Simulation summary

compound, space group, case, method, result, experiment
Au2InSn, P-6m2, "superlattice, 1/1 stacking", PET-OMAD-S (machine-learned potential), "GH 22.22 GPa; Hill-averaged Young's modulus 61.35 GPa; highest Γ-point phonon frequency of the simulation cell 159.4 cm-1; polycrystalline Poisson's ratio ν (Hill average) 0.380; speed of sound (longitudinal, polycrystalline) 3.122 km s⁻¹; vt (polycrystal) 1.372 km s⁻¹", -
SrCaMg2Cu4, P4/mmm, 1 + 1 superlattice, PET-OMat-S (machine-learned potential), GH 22.59 GPa; Hill-averaged Young's modulus 58.31 GPa; elastic constant C11 63.24 GPa; elastic constant C12 41.73 GPa; elastic constant C13 29.17 GPa; elastic constant C33 93.18 GPa, -
ZrVPt4Ga2, P-3m1, "superlattice, 2/2 stacking", PET-OMat-S (machine-learned potential), "GH 41.75 GPa; Hill-averaged Young's modulus 116.1 GPa; polycrystalline Poisson's ratio ν (Hill average) 0.390; speed of sound (longitudinal, polycrystalline) 4.207 km s⁻¹; vt (polycrystal) 1.784 km s⁻¹; Debye temperature from elastic constants 234.4 K", -
Sc4CuAuZnAl, R3m, "superlattice, 1/1 stacking", MACE-MPA-0 (machine-learned potential), "GH 39.91 GPa; Hill-averaged Young's modulus 101.9 GPa; highest Γ-point phonon frequency of the simulation cell 248.3 cm-1; polycrystalline Poisson's ratio ν (Hill average) 0.277; speed of sound (longitudinal, polycrystalline) 4.695 km s⁻¹; vt (polycrystal) 2.608 km s⁻¹", -
ordered YZn0.5Mg0.5, P4/mmm, -, PET-OMAD-S (machine-learned potential), GH 26.39 GPa; Hill-averaged Young's modulus 67.14 GPa; elastic constant C11 70.93 GPa; elastic constant C12 39.89 GPa; elastic constant C13 40.66 GPa; elastic constant C33 59.12 GPa, -
MoWB2O8, P-4, "superlattice, 1/1 stacking", SevenNet-l3i5 (machine-learned potential), GH 10.02 GPa; Hill-averaged Young's modulus 25.21 GPa; polycrystalline Poisson's ratio ν (Hill average) 0.258, -
Ti2W4MnCo, P21/m, "superlattice, 2/2 stacking", MACE-MPA-0 (machine-learned potential), "GH 72.92 GPa; Hill-averaged Young's modulus 197.9 GPa; polycrystalline Poisson's ratio ν (Hill average) 0.357; speed of sound (longitudinal, polycrystalline) 4.991 km s⁻¹; vt (polycrystal) 2.352 km s⁻¹; Debye temperature from elastic constants 320.4 K", -
YRhIn2, Cmcm, -, PET-OMat-S (machine-learned potential), "GH 28.37 GPa; Hill-averaged Young's modulus 76.79 GPa; highest Γ-point phonon frequency of the simulation cell 173.9 cm-1; polycrystalline Poisson's ratio ν (Hill average) 0.353; speed of sound (longitudinal, polycrystalline) 3.969 km s⁻¹; vt (polycrystal) 1.891 km s⁻¹", -
TaTiCo2, P4/mmm, 1 + 1 superlattice, MACE-MPA-0 (machine-learned potential), "GH 18.36 GPa; Hill-averaged Young's modulus 53.35 GPa; polycrystalline Poisson's ratio ν (Hill average) 0.453; speed of sound (longitudinal, polycrystalline) 4.549 km s⁻¹; vt (polycrystal) 1.329 km s⁻¹; Debye temperature from elastic constants 187.8 K", -
NbMoIr2Co4, Pm, "superlattice, 1/1 stacking", SevenNet-0 (machine-learned potential), "GH 46.63 GPa; Hill-averaged Young's modulus 130.2 GPa; highest Γ-point phonon frequency of the simulation cell 213.5 cm-1; polycrystalline Poisson's ratio ν (Hill average) 0.396; speed of sound (longitudinal, polycrystalline) 4.585 km s⁻¹; vt (polycrystal) 1.903 km s⁻¹", -
TiTaCu, P4/nmm, -, EAM (force field), GH 39.94 GPa; Hill-averaged Young's modulus 106.5 GPa; elastic constant C11 119.7 GPa; elastic constant C12 93.78 GPa; elastic constant C13 97.37 GPa; elastic constant C33 152.6 GPa, -
Ti2AlInN, P2/c, "superlattice, 2/2 stacking", PET-OMat-S (machine-learned potential), "GH 35.82 GPa; Hill-averaged Young's modulus 96.38 GPa; polycrystalline Poisson's ratio ν (Hill average) 0.345; speed of sound (longitudinal, polycrystalline) 5.319 km s⁻¹; vt (polycrystal) 2.586 km s⁻¹; Debye temperature from elastic constants 346.2 K", -
WFePt2, P4/mmm, -, PET-OMat-S (machine-learned potential), GH 114.1 GPa; Hill-averaged Young's modulus 292.6 GPa; elastic constant C11 445.3 GPa; elastic constant C12 64.26 GPa; elastic constant C13 160.4 GPa; elastic constant C33 352.4 GPa, -
CeAuSbBi, Pmm2, -, MACE-MPA-0 (machine-learned potential), "GH 30.07 GPa; Hill-averaged Young's modulus 77.39 GPa; highest Γ-point phonon frequency of the simulation cell 125.5 cm-1; polycrystalline Poisson's ratio ν (Hill average) 0.287; speed of sound (longitudinal, polycrystalline) 3.079 km s⁻¹; vt (polycrystal) 1.684 km s⁻¹", -
WPtCu, P4/nmm, -, MACE-MPA-0 (machine-learned potential), GH 74.64 GPa; Hill-averaged Young's modulus 198.9 GPa; elastic constant C11 369.4 GPa; elastic constant C12 151.1 GPa; elastic constant C13 142.2 GPa; elastic constant C33 228.5 GPa, -
CsRbCaMgSb2, Pm, "superlattice, 2/2 stacking", PET-OMat-S (machine-learned potential), "GH 11.15 GPa; Hill-averaged Young's modulus 27.80 GPa; polycrystalline Poisson's ratio ν (Hill average) 0.247; speed of sound (longitudinal, polycrystalline) 2.994 km s⁻¹; vt (polycrystal) 1.736 km s⁻¹; Debye temperature from elastic constants 168.6 K", -
Mg2RuAg, P4/mmm, -, PET-OMAD-S (machine-learned potential), GH 50.97 GPa; Hill-averaged Young's modulus 131.0 GPa; elastic constant C11 167.5 GPa; elastic constant C12 53.03 GPa; elastic constant C13 84.85 GPa; elastic constant C33 132.8 GPa, -
Mg2SnGeO6, Amm2, "superlattice, 2/2 stacking", MACE-MPA-0+D3(BJ) (machine-learned potential), "GH 33.64 GPa; Hill-averaged Young's modulus 94.21 GPa; polycrystalline Poisson's ratio ν (Hill average) 0.400; speed of sound (longitudinal, polycrystalline) 6.044 km s⁻¹; vt (polycrystal) 2.467 km s⁻¹; Debye temperature from elastic constants 384.8 K", -
Cu2AlGaO4, P-3m1, "superlattice, 1/1 stacking", PBEsol, "GH 71.71 GPa; Hill-averaged Young's modulus 189.2 GPa; highest Γ-point phonon frequency of the simulation cell 773.6 cm-1; polycrystalline Poisson's ratio ν (Hill average) 0.320; speed of sound (longitudinal, polycrystalline) 6.860 km s⁻¹; vt (polycrystal) 3.533 km s⁻¹", -
GaAlSeS, P3m1, -, SevenNet-0+D3(BJ) (machine-learned potential), GH 13.63 GPa; Hill-averaged Young's modulus 34.48 GPa; elastic constant C11 77.37 GPa; elastic constant C12 28.93 GPa; elastic constant C13 2.20 GPa; elastic constant C33 31.52 GPa, -
Ni8N, Fm-3m, -, SevenNet-l3i5 (machine-learned potential), GH 62.60 GPa; Hill-averaged Young's modulus 173.8 GPa; elastic constant C11 340.7 GPa; elastic constant C12 218.4 GPa; elastic constant C44 63.59 GPa; highest Γ-point phonon frequency of the simulation cell 625.0 cm-1, -
Ag3Au3Sn2, Pmm2, "superlattice, 1/1 stacking", PET-MAD-S 1.6 (machine-learned potential), "GH 16.09 GPa; Hill-averaged Young's modulus 45.42 GPa; polycrystalline Poisson's ratio ν (Hill average) 0.412; speed of sound (longitudinal, polycrystalline) 2.939 km s⁻¹; vt (polycrystal) 1.138 km s⁻¹; Debye temperature from elastic constants 143.3 K", -
AgAu, Pmma, "superlattice, 1/1 stacking", HSE06, "GH 33.18 GPa; Hill-averaged Young's modulus 90.81 GPa; polycrystalline Poisson's ratio ν (Hill average) 0.368; speed of sound (longitudinal, polycrystalline) 3.327 km s⁻¹; vt (polycrystal) 1.518 km s⁻¹; Debye temperature from elastic constants 195.9 K", -
LaScAg2Cd2P4, P3m1, 1 + 1 superlattice, PET-OMat-S (machine-learned potential), GH 35.90 GPa; Hill-averaged Young's modulus 92.87 GPa; elastic constant C11 133.8 GPa; elastic constant C12 50.10 GPa; elastic constant C13 49.22 GPa; elastic constant C33 111.8 GPa, -
Eu2Li2Te2HF, P21/m, "superlattice, 2/2 stacking", PBEsol, "GH 26.66 GPa; Hill-averaged Young's modulus 65.92 GPa; largest on-site spin moment 6.740 Bohr magnetons; polycrystalline Poisson's ratio ν (Hill average) 0.236; speed of sound (longitudinal, polycrystalline) 3.555 km s⁻¹; vt (polycrystal) 2.089 km s⁻¹", -
ordered Fe3Al0.5Ga0.5, P4/mmm, "superlattice, 1/1 stacking", PET-OMat-S (machine-learned potential), "GH 43.99 GPa; Hill-averaged Young's modulus 117.5 GPa; polycrystalline Poisson's ratio ν (Hill average) 0.336; speed of sound (longitudinal, polycrystalline) 4.846 km s⁻¹; vt (polycrystal) 2.408 km s⁻¹; Debye temperature from elastic constants 353.3 K", -
CuAu-ordered CuInSe2, -, -, r2SCAN, GH 23.31 GPa; Hill-averaged Young's modulus 62.11 GPa; elastic constant C11 101.5 GPa; elastic constant C12 32.76 GPa; elastic constant C13 52.02 GPa; elastic constant C33 79.95 GPa, "CuInSe2 (I-42d): shear modulus 21.81 GPa (polycrystal, 295 K, from pulse-echo speeds of sound); CuInSe2 (chalcopyrite, I-42d): Young's modulus 68.8 GPa (ultrasound)"
NbSeSH, R3m, 2 + 2 superlattice, rVV10, GH 32.13 GPa; Hill-averaged Young's modulus 80.80 GPa; elastic constant C11 197.9 GPa; elastic constant C12 62.13 GPa; elastic constant C13 13.26 GPa; elastic constant C33 50.70 GPa, -
FePdNi4, P-3m1, "superlattice, 1/1 stacking", MACE-MPA-0 (machine-learned potential), GH 78.74 GPa; Hill-averaged Young's modulus 207.9 GPa; elastic constant C11 316.7 GPa; elastic constant C12 141.7 GPa; elastic constant C13 114.6 GPa; elastic constant C33 358.8 GPa, -
Ta3W3Au2, R32, "superlattice, 1/1 stacking", PET-OMAD-S (machine-learned potential), "GH 62.14 GPa; Hill-averaged Young's modulus 171.1 GPa; highest Γ-point phonon frequency of the simulation cell 217.9 cm-1; polycrystalline Poisson's ratio ν (Hill average) 0.376; speed of sound (longitudinal, polycrystalline) 4.100 km s⁻¹; vt (polycrystal) 1.825 km s⁻¹", -
Ti4Fe3Ir, P4/mmm, -, PBEsol, GH 83.14 GPa; Hill-averaged Young's modulus 220.9 GPa; elastic constant C11 348.1 GPa; elastic constant C12 131.1 GPa; elastic constant C13 162.5 GPa; elastic constant C33 320.5 GPa, -
Pt2Ag5Au5, Pmmm, "superlattice, 1/1 stacking", EAM (force field), "GH 36.96 GPa; Hill-averaged Young's modulus 102.6 GPa; polycrystalline Poisson's ratio ν (Hill average) 0.388; speed of sound (longitudinal, polycrystalline) 3.525 km s⁻¹; vt (polycrystal) 1.511 km s⁻¹; Debye temperature from elastic constants 200.2 K", -